{"formula": "S₃Se₅W₄", "sg": "Cm", "case": "+3% uniaxial strain parallel to [010]", "xc": "PBE+D3(BJ)", "unit-cell edge length a [Å]": 25.59, "unit-cell parameter b [Å]": 3.327, "length of lattice vector c [Å]": 5.556, "theoretical density [g/cm3]": 8.807, "mean NN distance [Å]": 2.456, "min. Se–1NN distance [Å]": 2.518}
{"formula": "GaInO₂", "sg": "R3m", "xc": "rev-vdW-DF2", "unit-cell edge length a [Å]": 3.210, "length of lattice vector c [Å]": 21.89, "theoretical density [g/cm3]": 5.522, "mean NN distance [Å]": 1.984, "smallest separation between any gallium atom and another atom [Å]": 1.833}
{"formula": "Ga₂InN₆Sc₃", "sg": "Cm", "case": "biaxial ε∥ = -1.5%, (001) plane", "xc": "DFT-PBEsol", "unit-cell edge length a [Å]": 15.88, "unit-cell parameter b [Å]": 3.102, "length of lattice vector c [Å]": 5.473, "theoretical density [g/cm3]": 6.151, "mean NN distance [Å]": 2.156, "min. Ga–1NN distance [Å]": 2.116}
{"formula": "PdHfO3", "sg": "R-3", "case": "+2% uniaxial strain along [0001]", "xc": "DFT-PBE", "unit-cell edge length a [Å]": 5.460, "length of lattice vector c [Å]": 15.08, "theoretical density [g/cm3]": 8.521, "mean NN distance [Å]": 2.086, "min. Hf–1NN distance [Å]": 2.038, "longest Hf–neighbour distance in the first coordination sphere [Å]": 2.192}
{"formula": "Ge₂Lu", "sg": "Cmmm", "case": "biaxial ε∥ = +2%, (100) plane", "xc": "DFT-r2SCAN", "unit-cell edge length a [Å]": 3.826, "unit-cell parameter b [Å]": 16.06, "length of lattice vector c [Å]": 4.022, "theoretical density [g/cm3]": 8.606, "mean NN distance [Å]": 2.740, "min. Ge–1NN distance [Å]": 2.510}
{"formula": "MgO₄Sn₃", "sg": "Pmm2", "case": "under an applied pressure of 4.5 GPa", "xc": "r²SCAN+D3(BJ)", "unit-cell edge length a [Å]": 3.701, "unit-cell parameter b [Å]": 7.533, "length of lattice vector c [Å]": 4.417, "theoretical density [g/cm3]": 5.993, "mean NN distance [Å]": 2.078, "mean Mg-site bond distance (CN = 4) [Å]": 1.982}
{"formula": "InS₂Ta", "sg": "P-6m2", "xc": "DFT-PBE", "unit-cell edge length a [Å]": 3.328, "length of lattice vector c [Å]": 8.973, "theoretical density [g/cm3]": 6.944, "mean NN distance [Å]": 2.589}
{"formula": "S₄SnV", "sg": "P3m1", "case": "biaxial ε∥ = -1.5%, (0001) plane", "xc": "PBE+D3(BJ)", "unit-cell edge length a [Å]": 3.421, "length of lattice vector c [Å]": 11.51, "theoretical density [g/cm3]": 4.241, "mean NN distance [Å]": 2.458, "min. Sn–1NN distance [Å]": 2.517, "longest Sn–neighbour distance in the first coordination sphere [Å]": 2.519}
{"formula": "CdS₂Zn", "sg": "P3m1", "case": "biaxial ε∥ = -0.5%, (0001) plane", "xc": "DFT-PBEsol", "unit-cell edge length a [Å]": 3.918, "length of lattice vector c [Å]": 13.11, "theoretical density [g/cm3]": 4.610, "mean NN distance [Å]": 2.386, "min. S–1NN distance [Å]": 2.312, "longest S–neighbour distance in the first coordination sphere [Å]": 2.511}
{"formula": "Fe₂O₁₄P₄Sr", "sg": "P-1", "case": "FM spin arrangement", "xc": "DFT-PBE", "unit-cell edge length a [Å]": 4.889, "unit-cell parameter b [Å]": 7.196, "length of lattice vector c [Å]": 8.034, "theoretical density [g/cm3]": 3.361, "mean NN distance [Å]": 1.625, "observed": "Fe2O14P4Sr (P-1): a = 4.795, b = 7.108, c = 7.83 Å (diffraction, on the paper's own axes)"}
{"formula": "GeNiPdSi", "sg": "Pm", "case": "under an applied pressure of 9 GPa", "xc": "DFT-r2SCAN", "unit-cell edge length a [Å]": 5.394, "unit-cell parameter b [Å]": 3.372, "length of lattice vector c [Å]": 11.75, "theoretical density [g/cm3]": 8.265, "mean NN distance [Å]": 2.334, "min. Ge–1NN distance [Å]": 2.328}
{"formula": "In2NP", "sg": "R3m", "case": "-1% biaxial strain in the (0001) plane", "xc": "DFT-PBE", "unit-cell edge length a [Å]": 3.842, "length of lattice vector c [Å]": 38.78, "theoretical density [g/cm3]": 5.520, "mean NN distance [Å]": 2.310, "min. N–1NN distance [Å]": 2.183, "longest N–neighbour distance in the first coordination sphere [Å]": 2.302}